formula	symmetry	system	functional	remark	result	experiment
pyrite-type ruthenium diselenide	-	-	LDA	-	Hill-averaged shear modulus GH 104.4 GPa; isotropic Young's modulus in the Voigt–Reuss–Hill (VRH) scheme 259.5 GPa; stiffness matrix element C11 353.7 GPa; stiffness matrix element C12 75.15 GPa; stiffness matrix element C44 85.96 GPa	-
CoPtPdNi	Pmmm	-	PET-OMat-S (machine-learned potential)	-	Hill-averaged shear modulus GH 85.65 GPa; isotropic Young's modulus in the Voigt–Reuss–Hill (VRH) scheme 221.0 GPa; Poisson's ratio (Hill) 0.290; aggregate compressional wave velocity VP 4.706 km s⁻¹; S-wave velocity of the polycrystalline material 2.559 km s⁻¹; ΘD (elastic) 358.7 K	-
CaBiI	Fmmm	-	PBE	-	longest Bi–X distance (X = first-shell neighbor) 3.101 Å	-
Ba2PbSnO6	Fm-3m, no. 225	-	MACE-MPA-0+D3(BJ) (machine-learned potential)	without LO-TO splitting	ω_max(Γ) 699 cm-1	-
Cu (copper)	-	-	WC	doubtful	aggregate compressional wave velocity VP 5.225 km s⁻¹; S-wave velocity of the polycrystalline material 2.515 km s⁻¹; ΘD (elastic) 374.4 K	longitudinal speed of sound 4.6 km/s (commercially pure copper M2), transverse speed of sound 2243 m/s (polycrystal, unstressed, polarised parallel to later stress axis, EMAR), Debye temperature 343 K (fcc)
Sb2S3 (antimony sulfide)	-	two-dimensional structure, uniaxially strained in-plane by -2%, normal to a shortest lattice vector	LDA	-	E_strained − E_unstrained 0.522 meV per atom; 2D uniaxial stress σ (positive in tension) -0.190 N/m	-
NaLiClBr	R3m, no. 160	pressurized to 0.5 GPa	PBE	-	low-frequency dielectric constant 11.0	-
Ru2GeSi	P4/mmm, no. 123	-	WC	-	density of states within about 0.2 eV of the Fermi energy 0.147 states/eV per atom	-
Ge3N4 (germanium nitride)	P31c, no. 159	biaxially strained by +1% in the (10-10) plane	PBEsol	-	c-axis length 6.011 Å; calculated density 5.147 g/cm3; mean nearest-neighbor separation 1.842 Å; shortest N–neighbor distance in the first coordination shell 1.835 Å; longest N–X distance (X = first-shell neighbor) 1.862 Å; εzz (z normal to the (10-10) plane) -0.747 %	unstrained Ge3N4 (α, P31c): a = 8.196, c = 5.93 Å, density 5.25 g/cm³
RuO2	P42/mnm	at 6 GPa	PET-OMat-S (machine-learned potential)	-	atomic volume 10.4 Å^3/atom	RuO2 (P42/mnm) at ambient pressure: volume 10.45 Å³/atom (diffraction)
ScInGa2O6	R3, no. 146	biaxially strained by -1.5% in the (0001) plane	PBEsol	-	E_strained − E_unstrained 6.324 meV per atom; avg. in-plane stress (+ = tension) -6.047 GPa	-
MnZn4S5	P3m1	P3m1 order with 20% unlike pairs	PBE	-	unit cell dimension a 3.867 Å; c-axis length 31.75 Å; calculated density 3.852 g/cm3; mean nearest-neighbor separation 2.364 Å	-
Ge4SSe2Te	Pm, no. 6	-	HSE06@PBE	-	calculated electronic band gap 1.04 eV	-
Ba2GaTaN4	P4mm, no. 99	-	PBEsol	doubtful	direction-averaged hole mass mh (harmonic mean) 0.539 m0	-
HfCl4 (hafnium tetrachloride)	P2/c, no. 13	-	r2SCAN+D3(BJ)	doubtful	direction-averaged hole mass mh (harmonic mean) 1.718 m0	-
Zn3SeTe2	Cmc21, no. 36	biaxially strained by +1.5% in the (001) plane	PBE+D3	-	atomic volume 27.8 Å^3/atom	-
BaFe2S3	Cmcm	-	PBE	doubtful: it includes the strain energy of another functional's geometry	heat of formation -0.96 eV atom⁻¹	-
MgCdZn2Se4	Pm, no. 6	-	PBE	doubtful	direction-averaged hole mass mh (harmonic mean) 0.275 m0	-
HgMgS2	P3m1, no. 156	+2% uniaxial deformation along [0001]	PBE	-	lowest optical phonon frequency at Γ (imaginary shown as negative) 49.38 cm-1	-
ScIn2YN4	P3m1, no. 156	-	PET-MAD-S 1.6 (machine-learned potential)	-	atomic volume 15.8 Å^3/atom	-
ZrSSe	P3m1, no. 156	-	PBE+D3(BJ)	-	lowest optical phonon frequency at Γ (imaginary shown as negative) 115.0 cm-1	-
MgZnSnGeO6	R3	-	PBEsol	-	atomic volume 10.6 Å^3/atom	-
NiAl2	P-3m1	-0.8% uniaxial strain along [0001]	rev-vdW-DF2	without LO-TO splitting	ω_max(Γ) 355 cm-1	-
Hf5CN4	R-3m, no. 166	-	LDA	-	atomic volume 11.3 Å^3/atom	-
GaAl2N3	Cm, no. 8	biaxially strained by -1.5% in the (010) plane	LDA	-	direction-averaged hole mass mh (harmonic mean) 0.650 m0	-
wurtzite GaAs	P63mc	-	r2SCAN	-	me* 0.05 m0	GaAs (zincblende, F-43m): electron mass 0.068 m_e
ZrW2N3	Immm	-	r2SCAN	-	calculated density 12.78 g/cm3; mean nearest-neighbor separation 2.164 Å; unit cell dimension a 3.335 Å; b 4.399 Å; c-axis length 8.874 Å; avg. NN distance at the W site (6 neighbors) 2.195 Å	-
Rb4Ca3CdCl12	Im-3m, no. 229	+0.75% uniaxial deformation along [001]	PBEsol	doubtful	direction-averaged hole mass mh (harmonic mean) 1.537 m0	-
Al2PAs	R-3m, no. 166	biaxially strained by -1% in the (0001) plane	GFN1-xTB (tight binding)	-	E_strained − E_unstrained 1.307 meV per atom; avg. in-plane stress (+ = tension) -1.257 GPa	-
Ge3C	P3m1, no. 156	-	PET-OMAD-S (machine-learned potential)	without LO-TO splitting	ω_max(Γ) 725 cm-1	-
MoWTe4	-	two-dimensional structure, -0.75% in-plane biaxial strain	LDA	-	E_strained − E_unstrained 1.534 meV per atom; mean in-plane 2D stress (positive = tensile) -0.901 N/m	-
Hf3Ti4N7	C2/m	-	PBEsol	-	avg. NN distance at the Hf site (6 neighbors) 2.196 Å	-